Simulation summary

r2SCAN run on marcasite-type osmium diphosphide finished: cell volume per atom = 14.8 A^3/atom; vs experiment: volume 14.45 Å³/atom (120 K, diffraction)
r²SCAN+rVV10 run on Ga2NP (P-3m1) finished: cell volume per atom = 12.9 A^3/atom
PBEsol run on tetrairon nitride (R-3m) finished: cell volume per atom = 9.7 A^3/atom; vs experiment: Fe4N (P-43m): volume 10.89 Å³/atom (diffraction)
PBEsol run on KBiHf2O6 (Amm2), started as Amm2 finished: cell volume per atom = 13.9 A^3/atom
CHGNet 0.3.0 (machine-learned potential) run on C5 Nb1 Ta2 W2 (R-3m), at 10 GPa finished: cell volume per atom = 10.7 A^3/atom
PET-MAD-S 1.6+D3(BJ) (machine-learned potential) run on ordered Hf0.5Zr0.5NiSn (R3m), -1% uniaxial strain along [0001] finished: cell volume per atom = 18.4 A^3/atom
PET-OMAD-S (machine-learned potential) run on Ruddlesden-Popper strontium orthotitanate, at 10 GPa finished: cell volume per atom = 12.5 A^3/atom; vs experiment: Sr2TiO4 (I4/mmm) at ambient pressure: volume 13.58 Å³/atom (diffraction)
PBE run on Au1 Co1 Cu1 (P3m1), at 10 GPa finished: cell volume per atom = 13.2 A^3/atom
MACE-MPA-0 (machine-learned potential) run on double perovskite LiLa2RuO6, -1.5% uniaxial strain along [010] (remark: not the ground state) finished: cell volume per atom = 12.5 A^3/atom; vs experiment: unstrained LiLa2RuO6 (P21/c): volume 12.20 Å³/atom (diffraction)
PBEsol run on Cd2Zn8S8TeSe (Pm), +0.75% uniaxial strain along [100] finished: cell volume per atom = 21.5 A^3/atom
PBEsol run on wurtzite ZnSe (P63mc) finished: cell volume per atom = 22.4 A^3/atom; vs experiment: volume 22.39 Å³/atom (diffraction)
MACE-MPA-0 (machine-learned potential) run on FeLa2BiO6 (R-3), +1.6% uniaxial strain along [1-100] finished: cell volume per atom = 14.9 A^3/atom
EAM (force field) run on Co1 Fe2 Pt1 (Pmm2) finished: cell volume per atom = 11.9 A^3/atom
Stillinger-Weber (force field) run on ordered Cd0.8Hg0.2S (P63mc) finished: cell volume per atom = 24.9 A^3/atom
PBEsol run on full-Heusler Rh2NiSn finished: cell volume per atom = 14.3 A^3/atom; vs experiment: volume 14.44 Å³/atom (diffraction)
PBEsol run on Ba3In2O5F2 (I4/mmm) finished: cell volume per atom = 16.5 A^3/atom
BKS (force field) run on stishovite (silica), at 6 GPa finished: cell volume per atom = 7.5 A^3/atom; vs experiment: SiO2 (P42/mnm) at ambient pressure: volume 7.75 Å³/atom (diffraction)
PBEsol run on tantalum arsenide (P-6m2) finished: cell volume per atom = 17.1 A^3/atom
SevenNet-0 (machine-learned potential) run on Pb2TiRuO6 (I4/m), -1.6% uniaxial strain along [001] finished: cell volume per atom = 12.5 A^3/atom
PBE run on Ge1 Ni1 Pt3 Si3 (Pm) finished: cell volume per atom = 15.0 A^3/atom
PBE run on Ta4Nb4As3P5 (Pm), -0.8% uniaxial strain along [100] finished: cell volume per atom = 16.5 A^3/atom
PBE run on CaMg4Zr (P-6m2) finished: cell volume per atom = 25.0 A^3/atom
LDA run on tin monoxide (C2/m) finished: cell volume per atom = 17.3 A^3/atom; vs experiment: SnO (P4/nmm): volume 17.48 Å³/atom (diffraction)
r2SCAN run on ordered Al0.5In0.5P (P4/mmm) finished: cell volume per atom = 18.6 A^3/atom